DFT results

Cu2ZnGeTe4 [I-42m], Ni substituting for Ge, 1 in 4 by SevenNet-l3i5 (machine-learned potential) => substitution energy 0.75 eV
Ti₄VN₄ (001) surface [I4/m], 6.3 Å film by GGA-PBEsol => net moment 0.08 μB per atom
InB₂P₂As [P3m1], Sb_As, 1 in 4 by GGA-PBEsol => substitution energy 0.77 eV
LiSrBi [P4/nmm] by MVS => calculated band gap 1.31 eV
VNi5In [P4/mmm], neutral Ni vacancy (12-fold site), 28-atom cell, from the pure elements by r²SCAN => defect formation energy 1.88 eV
Sc₇Te [Cmcm], S_Te, 1 in 4 by PET-OMat-S (machine-learned potential) => substitution energy -0.82 eV
RbCu₂VS₄ [Ama2], Cs_Rb, 1 in 4 by DSH => calculated widest gap near the Fermi level 3.323 eV, calculated gap between filled and empty levels 3.323 eV [experiment: undoped RbCu2VS4 (Ama2): band gap 1.45 eV (optical measurement)]
NaMg₂AlS₄ [I4̄2m] by MACE-MPA-0 (machine-learned potential) => bulk modulus 48 GPa
YGa₃Al₂ (101̄0) surface [P3̄m1], 3.9 Å film by GGA-PBEsol => work function 4.38 eV
ordered Hg₀.₇₅Zn₀.₂₅S₀.₅Se₀.₅ [Cmm2] by HSE => calculated widest gap near the Fermi level 0.645 eV, calculated gap between filled and empty levels 0.645 eV
AgCuFe₂O₄ [P6̄m2], Cd_Ag, 1 in 4 by r²SCAN => substitution energy -0.17 eV
monoclinic silver carbonate, P_C, 12.5% P by r2SCAN-L => calculated widest gap near the Fermi level 0.322 eV, calculated gap between filled and empty levels 0.000 eV [experiment: undoped Ag2CO3 (monoclinic, P21/m): band gap 2.5 eV]
MgZn7O8 [Cm], neutral Zn vacancy (site 5 of 7), 32-atom cell by rev-vdW-DF2 (remark: doubtful: the moment doesn't fit the electron count, so bands are partly filled on this k-mesh) => calculated widest gap near the Fermi level 1.152 eV, calculated gap between filled and empty levels 0.000 eV
nickel disilicide [I4/mmm], neutral V_Ni, under -0.75% of biaxial strain in the (001) plane, 24-atom cell by r²SCAN => density of states within about 0.4 eV of the Fermi level 0.253 states/eV per atom
MnCoAlB₂ (010) surface [Amm2], 7.2 Å film by HSEsol (remark: doubtful) => work function 4.73 eV
Ca₂Al₂Se₅ [P3̄m1], In_Al, 1 in 8 by rev-vdW-DF2 => substitution energy 0.81 eV
beta′-Mg₉Si₅ by r2SCAN+SOC => density of states within about 0.4 eV of the Fermi level 0.067 states/eV per atom
Ra₂PdO₃ (001) surface [Immm], 13.5 Å film by r2SCAN+D3(BJ)-ATM => electron affinity 1.80 eV
W₂Mo₄C₅Si [P3m1] by rev-vdW-DF2 => density of states within about 0.4 eV of the Fermi level 0.345 states/eV per atom
Ta₅Sn [Cmmm] by GGA-PBEsol => lowest optical phonon at the zone centre (negative if imaginary) 65.26 cm⁻¹
Ti₂InN [R3m], neutral Hᵢ, 28-atom cell by GGA-PBEsol => density of states within about 0.4 eV of the Fermi level 0.502 states/eV per atom
AgCu₉ [P4/m] by EAM (force field) => bulk modulus 142 GPa
CaHfBr₆ [Pmma] by rVV10 => bulk modulus 27 GPa
Cr3Si-type Mo₃Al, Sn_Mo, 1 in 24 by optB88-vdW => density of states within about 0.4 eV of the Fermi level 0.528 states/eV per atom